Formula & Space group & Theory & Result & lab value \\
\hline
rock-salt LiBr & Fm-3m & MS2 & modulus of elasticity in shear (isotropic) 19.6 GPa; effective isotropic Young modulus Y 48.7 GPa; isotropic Poisson's ratio 0.244; elastic stiffness constant C$_{11}$ 53.3 GPa; elastic stiffness constant C$_{12}$ 20.9 GPa; elastic stiffness constant C$_{13}$ 20.9 GPa & shear modulus 14.7 GPa (rock salt, 300 K, Hill average of single-crystal elastic constants, ultrasonic pulse), Young's modulus 37.67 GPa (NaCl structure, polycrystal, 298 K, Voigt-Reuss-Hill average of single-crystal constants, from single-crystal elastic constants), Poisson's ratio 0.267 (single crystal, 300 K), C11 39.4 GPa (300 K), C12 18.8 GPa (single crystal, 298 K) \\
beta-HfB$_{2}$O$_{5}$ & - & optB86b-vdW & modulus of elasticity in shear (isotropic) 142 GPa; effective isotropic Young modulus Y 353 GPa; isotropic Poisson's ratio 0.246; elastic stiffness constant C$_{11}$ 402 GPa; elastic stiffness constant C$_{12}$ 143 GPa; elastic stiffness constant C$_{13}$ 109 GPa & - \\
chalcopyrite zinc germanium diarsenide & - & optB86b-vdW & modulus of elasticity in shear (isotropic) 38.0 GPa; effective isotropic Young modulus Y 95.1 GPa; isotropic Poisson's ratio 0.249; elastic stiffness constant C$_{11}$ 97.5 GPa; elastic stiffness constant C$_{12}$ 45.7 GPa; elastic stiffness constant C$_{13}$ 46.4 GPa & - \\
LB4 & I4$_{1}$cd & MS2 & modulus of elasticity in shear (isotropic) 46.0 GPa; effective isotropic Young modulus Y 101 GPa; isotropic Poisson's ratio 0.0966; elastic stiffness constant C$_{11}$ 133 GPa; elastic stiffness constant C$_{12}$ 0.8 GPa; elastic stiffness constant C$_{13}$ 24.8 GPa & C11 127.6 GPa (single crystal, 298 K, plate resonance), C12 1.5 GPa (tetragonal), C13 30 GPa (single crystal) \\
EuTiO3 & Pm-3m & vdW-DF3-opt2 & modulus of elasticity in shear (isotropic) 107 GPa; effective isotropic Young modulus Y 270 GPa; isotropic Poisson's ratio 0.262; elastic stiffness constant C$_{11}$ 356 GPa; elastic stiffness constant C$_{12}$ 106 GPa; elastic stiffness constant C$_{13}$ 106 GPa & Young's modulus 280 GPa (from the resonant ultrasound elastic moduli of Li et al.), C11 307.2 GPa (cubic perovskite, single crystal, 288 K, resonant ultrasound spectroscopy), C12 107.1 GPa (at 288 K, by resonant ultrasound spectroscopy, on a single crystal) \\
NdPO4 & P21/c & MS2 & modulus of elasticity in shear (isotropic) 59.8 GPa; effective isotropic Young modulus Y 155 GPa; isotropic Poisson's ratio 0.293; elastic stiffness constant C$_{11}$ 272 GPa; elastic stiffness constant C$_{12}$ 76.1 GPa; elastic stiffness constant C$_{13}$ 78.0 GPa & shear modulus 63 GPa (polycrystal), Young's modulus 157 GPa (monazite) \\
rock-salt CsH & Fm-3m & revPBE+D3 & modulus of elasticity in shear (isotropic) 7.14 GPa; effective isotropic Young modulus Y 16.9 GPa; isotropic Poisson's ratio 0.184; elastic stiffness constant C$_{11}$ 22.0 GPa; elastic stiffness constant C$_{12}$ 2.3 GPa; elastic stiffness constant C$_{13}$ 2.3 GPa & - \\
ferroelectric LiNbO3 & R3c & optB86b-vdW & modulus of elasticity in shear (isotropic) 65.8 GPa; effective isotropic Young modulus Y 166 GPa; isotropic Poisson's ratio 0.260; elastic stiffness constant C$_{11}$ 202 GPa; elastic stiffness constant C$_{12}$ 62.7 GPa; elastic stiffness constant C$_{13}$ 69.4 GPa & shear modulus 68 GPa, Young's modulus 170 GPa, Poisson's ratio 0.258 (trigonal, single crystal, 293 K, Hill average of single-crystal constants, adiabatic, resonance), C11 203 GPa (trigonal, 298 K), C12 55.61 GPa (single crystal, constant electric field, ultrasonic), C13 75 GPa (single crystal) \\
alpha-MoSi2 & I4/mmm & optB86b-vdW & modulus of elasticity in shear (isotropic) 181 GPa; effective isotropic Young modulus Y 421 GPa; isotropic Poisson's ratio 0.161; elastic stiffness constant C$_{11}$ 397 GPa; elastic stiffness constant C$_{12}$ 113 GPa; elastic stiffness constant C$_{13}$ 88.5 GPa & shear modulus 162.9 GPa (tetragonal, 298 K, about 95% dense, 5.966 g/cc), Young's modulus 440 GPa (at room temperature), Poisson's ratio 0.15 (single crystal, ultrasonic pulse echo at room temperature), C11 417 GPa, C12 104.2 GPa, C13 83.8 GPa \\
powellite (calcium molybdenum oxide) & - & r2SCAN+D3 & modulus of elasticity in shear (isotropic) 42.3 GPa; effective isotropic Young modulus Y 109 GPa; isotropic Poisson's ratio 0.293; elastic stiffness constant C$_{11}$ 158 GPa; elastic stiffness constant C$_{12}$ 69.6 GPa; elastic stiffness constant C$_{13}$ 51.5 GPa & shear modulus 39.9 GPa (powellite, single crystal, 298 K, isotropic average), Young's modulus 103 GPa, Poisson's ratio 0.291 (293 K, Hill average from single-crystal elastic constants), C11 144.7 GPa (tetragonal, single crystal, 298 K), C12 68.61 GPa (single crystal), C13 47 GPa (powellite, single crystal, 298 K) \\
fluorite europous fluoride & - & rev-vdW-DF2 & modulus of elasticity in shear (isotropic) 30.4 GPa; effective isotropic Young modulus Y 79.9 GPa; isotropic Poisson's ratio 0.315; elastic stiffness constant C$_{11}$ 115 GPa; elastic stiffness constant C$_{12}$ 50.4 GPa; elastic stiffness constant C$_{13}$ 50.4 GPa & shear modulus 30.81 GPa (fluorite, 300 K, Hill average, ultrasonic pulse), Poisson's ratio 0.294 (fluorite, 300 K, Hill average, ultrasonic pulse), C11 121.6 GPa (fluorite, single crystal, 77 K, ultrasonic), C12 50.1 GPa (fluorite, single crystal, 77 K, ultrasonic) \\
chalcopyrite AgGaS2 & I-42d & vdW-DF3-opt2 & modulus of elasticity in shear (isotropic) 18.4 GPa; effective isotropic Young modulus Y 50.4 GPa; isotropic Poisson's ratio 0.373; elastic stiffness constant C$_{11}$ 86.4 GPa; elastic stiffness constant C$_{12}$ 59.2 GPa; elastic stiffness constant C$_{13}$ 57.4 GPa & shear modulus 19 GPa, Young's modulus 52 GPa, Poisson's ratio 0.37, C11 87.9 GPa (tetragonal, single crystal, 298 K), C12 56 GPa (average of published measurements), C13 59.2 GPa (tetragonal, single crystal, 298 K) \\
chalcopyrite copper indium selenide & I$\bar{4}$2d & optB88-vdW & modulus of elasticity in shear (isotropic) 20.1 GPa; effective isotropic Young modulus Y 53.7 GPa; isotropic Poisson's ratio 0.338; elastic stiffness constant C$_{11}$ 70.5 GPa; elastic stiffness constant C$_{12}$ 47.3 GPa; elastic stiffness constant C$_{13}$ 47.3 GPa & shear modulus 21.81 GPa (polycrystal, 295 K, from pulse-echo speeds of sound), Young's modulus 68.8 GPa (chalcopyrite, ultrasound), Poisson's ratio 0.35 (polycrystal, 295 K, from pulse-echo speeds of sound) \\
hcp elemental cadmium & - & optB88-vdW & modulus of elasticity in shear (isotropic) 12.7 GPa; effective isotropic Young modulus Y 34.7 GPa; isotropic Poisson's ratio 0.365; elastic stiffness constant C$_{11}$ 83.9 GPa; elastic stiffness constant C$_{12}$ 51.5 GPa; elastic stiffness constant C$_{13}$ 27.5 GPa & shear modulus 24.1 GPa, Young's modulus 55 GPa (hcp, average), Poisson's ratio 0.3 (293 K, isotropic solid), C11 115.2 GPa (single crystal, 298 K, adiabatic), C12 39.72 GPa (single crystal, 300 K), C13 40.6 GPa (hcp, single crystal) \\
Nb$_{4}$AlC$_{3}$ MAX phase & - & r2SCAN+rVV10 & modulus of elasticity in shear (isotropic) 156 GPa; effective isotropic Young modulus Y 382 GPa; isotropic Poisson's ratio 0.223; elastic stiffness constant C$_{11}$ 448 GPa; elastic stiffness constant C$_{12}$ 131 GPa; elastic stiffness constant C$_{13}$ 138 GPa & shear modulus 127 GPa, Young's modulus 306 GPa (413 MAX phase), Poisson's ratio 0.2 (413 MAX phase) \\
hexagonal chromium(I) hydride & P6$_{3}$/mmc & rev-vdW-DF2 & modulus of elasticity in shear (isotropic) 161 GPa; effective isotropic Young modulus Y 400 GPa; isotropic Poisson's ratio 0.240; elastic stiffness constant C$_{11}$ 442 GPa; elastic stiffness constant C$_{12}$ 173 GPa; elastic stiffness constant C$_{13}$ 149 GPa & - \\
cubic dimagnesium germanide & - & BLYP & modulus of elasticity in shear (isotropic) 40.6 GPa; effective isotropic Young modulus Y 93.8 GPa; isotropic Poisson's ratio 0.156; elastic stiffness constant C$_{11}$ 102 GPa; elastic stiffness constant C$_{12}$ 17.0 GPa; elastic stiffness constant C$_{13}$ 17.0 GPa & shear modulus 46.9 GPa (single crystal, isotropic average of measured single-crystal elastic constants), C11 117.9 GPa, C12 23 GPa (single crystal, 298 K, adiabatic) \\
rock-salt PbSe & Fm-3m & rVV10 & modulus of elasticity in shear (isotropic) 27.3 GPa; effective isotropic Young modulus Y 69.0 GPa; isotropic Poisson's ratio 0.265; elastic stiffness constant C$_{11}$ 121 GPa; elastic stiffness constant C$_{12}$ 12.7 GPa; elastic stiffness constant C$_{13}$ 12.7 GPa & shear modulus 25.4 GPa, Young's modulus 64.3 GPa (polycrystal, resonant ultrasound spectroscopy), Poisson's ratio 0.29 (300 K, from measured sound speeds, ultrasonic pulse-echo), C11 123.7 GPa (rock salt, 298 K), C12 19.7 GPa (rock salt, 77.4 K) \\
CeCoIn$_{5}$ & P4/mmm & r2SCAN+D3 & modulus of elasticity in shear (isotropic) 43.7 GPa; effective isotropic Young modulus Y 108 GPa; isotropic Poisson's ratio 0.241; elastic stiffness constant C$_{11}$ 127 GPa; elastic stiffness constant C$_{12}$ 28.8 GPa; elastic stiffness constant C$_{13}$ 45.4 GPa & - \\
filled skutterudite Fe$_{4}$CeP$_{12}$ & Im$\bar{3}$ & revTPSS & modulus of elasticity in shear (isotropic) 142 GPa; effective isotropic Young modulus Y 333 GPa; isotropic Poisson's ratio 0.176; elastic stiffness constant C$_{11}$ 379 GPa; elastic stiffness constant C$_{12}$ 67.3 GPa; elastic stiffness constant C$_{13}$ 67.3 GPa & - \\
inverse spinel magnesium thioindate & Imma & revPBE+D3 & modulus of elasticity in shear (isotropic) 25.7 GPa; effective isotropic Young modulus Y 69.0 GPa; isotropic Poisson's ratio 0.343 & - \\
2H-stannic sulfide & P$\bar{3}$m1 & HSE06+D3 & modulus of elasticity in shear (isotropic) 28.0 GPa; effective isotropic Young modulus Y 69.0 GPa; isotropic Poisson's ratio 0.233; elastic stiffness constant C$_{11}$ 145 GPa; elastic stiffness constant C$_{12}$ 38.1 GPa; elastic stiffness constant C$_{13}$ 15.8 GPa & - \\
cubic boron monoarsenide & F$\bar{4}$3m & DFT-PBE & modulus of elasticity in shear (isotropic) 126 GPa; effective isotropic Young modulus Y 286 GPa; isotropic Poisson's ratio 0.138; elastic stiffness constant C$_{11}$ 267 GPa; elastic stiffness constant C$_{12}$ 63.8 GPa; elastic stiffness constant C$_{13}$ 63.8 GPa & shear modulus 128 GPa (cubic), Young's modulus 388 GPa (cubic, single crystal), Poisson's ratio 0.22 (cubic), C11 285 GPa (zinc blende, single crystal, surface acoustic waves and picosecond ultrasonics), C12 79.5 GPa (zinc blende, single crystal, from C11 and literature bulk modulus) \\
dolomite calcium magnesium dicarbonate & - & optB88-vdW & modulus of elasticity in shear (isotropic) 47.2 GPa; effective isotropic Young modulus Y 122 GPa; isotropic Poisson's ratio 0.290; elastic stiffness constant C$_{11}$ 207 GPa; elastic stiffness constant C$_{12}$ 69.5 GPa; elastic stiffness constant C$_{13}$ 60.6 GPa & shear modulus 45 GPa (dolomite, isotropic polycrystalline average), Young's modulus 116.6 GPa (dolomite), Poisson's ratio 0.3 (dolomite), C11 206 GPa (Brillouin scattering), C12 71 GPa (dolomite, 298 K), C13 57.4 GPa (dolomite) \\
B2 TiCo & Pm-3m & r2SCAN+D3 & modulus of elasticity in shear (isotropic) 92.1 GPa; effective isotropic Young modulus Y 234 GPa; isotropic Poisson's ratio 0.268; elastic stiffness constant C$_{11}$ 287 GPa; elastic stiffness constant C$_{12}$ 109 GPa; elastic stiffness constant C$_{13}$ 109 GPa & shear modulus 54 GPa, Young's modulus 143 GPa, C11 203 GPa (rectangular parallelepiped resonance), C12 129 GPa (rectangular parallelepiped resonance) \\
Nb$_{2}$CAs MAX phase & - & rev-vdW-DF2 & modulus of elasticity in shear (isotropic) 125 GPa; effective isotropic Young modulus Y 313 GPa; isotropic Poisson's ratio 0.254; elastic stiffness constant C$_{11}$ 340 GPa; elastic stiffness constant C$_{12}$ 115 GPa; elastic stiffness constant C$_{13}$ 165 GPa & - \\
Cr2AlC MAX phase & P63/mmc & AM05 & modulus of elasticity in shear (isotropic) 148 GPa; effective isotropic Young modulus Y 358 GPa; isotropic Poisson's ratio 0.209; elastic stiffness constant C$_{11}$ 401 GPa; elastic stiffness constant C$_{12}$ 91.4 GPa; elastic stiffness constant C$_{13}$ 118 GPa & shear modulus 105 GPa (polycrystal, ultrasonic speeds of sound), Young's modulus 288 GPa (sample of density 5.1 g/cm3), Poisson's ratio 0.2 \\
half-Heusler hafnium nickel stannide & F$\bar{4}$3m & LAK & modulus of elasticity in shear (isotropic) 80.4 GPa; effective isotropic Young modulus Y 198 GPa; isotropic Poisson's ratio 0.230; elastic stiffness constant C$_{11}$ 245 GPa; elastic stiffness constant C$_{12}$ 60.9 GPa; elastic stiffness constant C$_{13}$ 60.9 GPa & shear modulus 65.9 GPa (half-Heusler, isotropic polycrystal, printed as c44, RUS), Young's modulus 161.1 GPa (half-Heusler, polycrystal, hot-pressed, RUS), Poisson's ratio 0.223 (half-Heusler, polycrystal, hot-pressed) \\
mullite-type BiMn$_{2}$O$_{5}$ & - & rVV10 & modulus of elasticity in shear (isotropic) 69.4 GPa; effective isotropic Young modulus Y 180 GPa; isotropic Poisson's ratio 0.295; elastic stiffness constant C$_{11}$ 170 GPa; elastic stiffness constant C$_{12}$ 106 GPa; elastic stiffness constant C$_{13}$ 94.3 GPa & - \\
PbF2 & Fm-3m & vdW-DF3-opt2 & modulus of elasticity in shear (isotropic) 23.1 GPa; effective isotropic Young modulus Y 62.6 GPa; isotropic Poisson's ratio 0.357; elastic stiffness constant C$_{11}$ 108 GPa; elastic stiffness constant C$_{12}$ 56.0 GPa; elastic stiffness constant C$_{13}$ 56.0 GPa & shear modulus 22.7 GPa (β), Young's modulus 60.6 GPa (β), Poisson's ratio 0.33 (β), C11 93.4 GPa (CaF2 type, single crystal, 298 K), C12 47.2 GPa (fluorite, single crystal) \\
alpha-aluminium oxide hydroxide & - & B3LYP & modulus of elasticity in shear (isotropic) 113 GPa; effective isotropic Young modulus Y 268 GPa; isotropic Poisson's ratio 0.190; elastic stiffness constant C$_{11}$ 306 GPa; elastic stiffness constant C$_{12}$ 98.0 GPa; elastic stiffness constant C$_{13}$ 60.7 GPa & shear modulus 117.2 GPa (by Brillouin spectroscopy, on a single crystal) \\
Cd2SiO4 & Fddd & HSEsol & modulus of elasticity in shear (isotropic) 47.5 GPa; effective isotropic Young modulus Y 128 GPa; isotropic Poisson's ratio 0.343; elastic stiffness constant C$_{11}$ 201 GPa; elastic stiffness constant C$_{12}$ 70.3 GPa; elastic stiffness constant C$_{13}$ 145 GPa & - \\